DFT results

| compound | space group | case | theory | remark | result | measured |
|---|---|---|---|---|---|---|
| Mg2PN3 | Cmc21 | As substituting for P, 8.33% As | GGA-PBEsol | doubtful: the cell isn't fully relaxed | computed largest energy gap near the Fermi level 3.458 eV; computed HOMO-LUMO energy gap ΔEHL 3.458 eV | undoped Mg2PN3 (Cmc21): optical gap = 5.0 eV (at an unstated temperature, by diffuse reflectance spectroscopy) |
| Ge4Se3Te | No. 31 | Cl_Te, 1 of 4 replaced | r²SCAN | - | lattice parameter a 11.56 Å; lattice constant b 5.833 Å; unit-cell edge length c 5.827 Å; average distance from the dopant site to its 6 nearest neighbors 3.028 Å; per-atom volume change ΔV/V0 -0.955 % | - |
| Nb3Mn5Co3Al | No. 156 | V_Mn^{0} (next to 3 Co, 3 Mn and 6 Nb), 36-atom supercell | GGA-PBEsol | - | electronic DOS in a window of about ±0.4 eV centered on the Fermi energy 1.213 states/eV per atom; spin polarisation near the Fermi level -1.64 %; net spin magnetic moment per cell 2.781 μB; maximum local spin moment 0.631 μB | - |
| SiSbSe3 | R-3 | - | SevenNet-0+D3(BJ) (machine-learned potential) | - | volume per atom 25.1 Å3/atom | - |